[PBEsol] Li₂O (Pnma), biaxially strained by +2.4% in the (001) plane: minimum optical phonon frequency ω_min at the Γ point (imaginary modes negative) = 149.0 cm^-1, ⟨ε_∞⟩ = 3.107, orientationally averaged refractive index in the long-wavelength limit = 1.763 [measured: unstrained Li2O (Fm-3m): electronic permittivity = 2.68 (infrared reflectivity), refractive index = 1.644 (at 589 nm, handbook value)]
[r2SCAN+rVV10] TaSiC₂ (P6₃mc): density of states N(E) averaged over approximately E_F ± 0.2 eV = 0.315 states/eV per atom
[optPBE-vdW] Co₄NbSc (F4̄3m): minimum optical phonon frequency ω_min at the Γ point (imaginary modes negative) = 60.82 cm^-1
[r2SCAN+D3(BJ)] BiOsBa₂O₆ (R3̄), -1.5% uniaxial strain parallel to [11̄00] (remark: not the ground state; doubtful: the cells may differ in a second way, such as a distortion that only some of them made, so their differences needn't come from the stated change): calculated band gap = 1.0 eV
[LDA] PbBaSSe (R3m): formation enthalpy = -1.3 eV/atom
[PBEsol] Si₆GeC₅ (P31m), [11̄00]–[0001] shear strain: +1.5%: calculated smallest direct gap = 1.376 eV
[PET-MAD-S 1.6 (machine-learned potential)] PtV₂ (Fmmm): formation enthalpy = -0.4 eV/atom
[r2SCAN] 4H-SiC (P63mc), -1.5% biaxial strain in the (11-20) plane, other dimensions held: energy difference ΔE with respect to the unstrained lattice = 9.076 meV/atom, mean in-plane stress (negative in compression) = -9.545 GPa
[r2SCAN+rVV10] NiCoV₁₀ (C2/m): density of states N(E) averaged over approximately E_F ± 0.4 eV = 1.125 states/eV per atom
[PET-OMAD-S (machine-learned potential)] Ru₄Y₂Ge₂AsP (Amm2): formation enthalpy = -0.8 eV/atom
[r2SCAN] NbHfAlO₆ (P3̄1c): cell volume per atom = 11 Å^3/atom
[r2SCAN+rVV10] stannite SnCoAg₂S₄, biaxially strained by +0.8% in the (100) plane: highest spin magnetic moment among all atomic sites = 2.436 μ_B
[PBEsol] Lu₂Si₂O₇ (C2/m), (100)-plane biaxial strain: +3%, cell clamped out of plane (remark: without LO-TO splitting): highest-frequency Γ mode without LO–TO splitting = 1049 cm^-1
[PET-OMat-S (machine-learned potential)] Cu₂Ta (Fmmm): Hill-averaged shear modulus G_H = 54.31 GPa, VRH Young's modulus = 145.7 GPa, frequency of the highest optical mode at Γ in the computed cell = 209.0 cm^-1, Hill-averaged Poisson ratio = 0.341, longitudinal sound velocity v_l (polycrystalline) = 4.301 km s⁻¹, transverse sound velocity v_t of the polycrystalline aggregate = 2.113 km s⁻¹
[rSCAN] MoTi₂C₂Si (P6₃mc): density of states N(E) averaged over approximately E_F ± 0.4 eV = 0.348 states/eV per atom
[optPBE-vdW] In₂BNP₂ (Cm): formation enthalpy = -0.1 eV/atom
[LC-ωPBE] Ca₂SrBaO₂S₂ (P3m1), lattice fixed to that of BaSrCd₂O₂S₂: calculated band gap = 9.8 eV
[MS-PBEl] CaFe2Si2N (I4/mmm): net spin moment = 0.5 μB per atom
[PBEsol] InGa3NAs3 (Pm): density of states N(E) averaged over approximately E_F ± 0.2 eV = 0.062 states/eV per atom, Hill-averaged shear modulus G_H = 40.91 GPa, VRH Young's modulus = 104.2 GPa, Hill-averaged Poisson ratio = 0.274, calculated Vickers hardness (empirical relation) = 6.177 GPa, longitudinal sound velocity v_l (polycrystalline) = 4.798 km s⁻¹
[AM05] GaMnGe (P4/nmm), -1.6% uniaxial strain parallel to [100]: density of states N(E) averaged over approximately E_F ± 0.2 eV = 0.690 states/eV per atom, spin polarization ratio near the Fermi energy = -54.88 %, highest spin magnetic moment among all atomic sites = 1.725 μ_B, energy difference ΔE with respect to the unstrained lattice = 1.184 meV/atom, σ (uniaxial, tension positive) = -1.762 GPa [measured: unstrained GaMnGe (Cu2Sb type, P4/nmm): ordered moment = 1.66 μB (for Mn, M(I) site)]
[PBEsol] ordered Sr₀.₂₅Ca₀.₇₅S (P4/mmm) (remark: without LO-TO splitting): highest-frequency Γ mode without LO–TO splitting = 285 cm^-1
[PET-OMAD-S (machine-learned potential)] CdBeGe₂P₄ (I4̄): cell volume per atom = 20 Å^3/atom
[r2SCAN] V2RhC (R3m): lattice parameter a = 2.854 Å, c-axis lattice parameter = 19.33 Å, ρ = 7.918 g/cm3, average distance from each atom to its closest neighbor = 2.159 Å
[r2SCAN+SOC] IrV₂C (R3m), +1% uniaxial strain parallel to [112̄0]: density of states N(E) averaged over approximately E_F ± 0.2 eV = 0.497 states/eV per atom, mean carrier speed at the Fermi energy = 3.133 10⁵ m/s
[SevenNet-0 (machine-learned potential)] Sc₄AsS₄ (I4/m): cell volume per atom = 20 Å^3/atom
[PBEsol] HfPtNiSi2 (I-4m2) (remark: without LO-TO splitting): highest-frequency Γ mode without LO–TO splitting = 553 cm^-1
[HSE12s] Y2C electride (R-3m), -1.6% biaxial strain in the (0001) plane: calculated band gap = 0.0 eV [measured: unstrained Y2C (R-3m): band gap = 0 eV (metallic, no gap)]
[LAK] ordered Mg₀.₅Cd₀.₅Te (P4̄m2): calculated band gap = 2.0 eV
[r2SCAN] Cs3RbPd2Te3Se (P1): ρ = 5.248 g/cm3, average distance from each atom to its closest neighbor = 3.054 Å, lattice parameter a = 7.173 Å, b-axis lattice constant = 7.190 Å, c-axis lattice parameter = 8.050 Å, mean separation ⟨d⟩ between tellurium and its 2 closest neighbors = 2.665 Å
[HSE06] Au₆Rb₂SiGe (R3m): ρ = 9.915 g/cm3, average distance from each atom to its closest neighbor = 2.677 Å, lattice parameter a = 6.906 Å, c-axis lattice parameter = 17.68 Å, mean separation ⟨d⟩ between silicon and its 6 closest neighbors = 2.518 Å, mean separation ⟨d⟩ between germanium and its 6 closest neighbors = 2.601 Å
[PBEsol] Ir₂RuVO₈ (Immm) (remark: doubtful): Hill-averaged shear modulus G_H = 94.64 GPa, VRH Young's modulus = 255.6 GPa, frequency of the highest optical mode at Γ in the computed cell = 730.4 cm^-1, Hill-averaged Poisson ratio = 0.350, longitudinal sound velocity v_l (polycrystalline) = 6.775 km s⁻¹, transverse sound velocity v_t of the polycrystalline aggregate = 3.250 km s⁻¹
[HSE06] GaCuPt₂ (Fmmm): density of states N(E) averaged over approximately E_F ± 0.4 eV = 0.184 states/eV per atom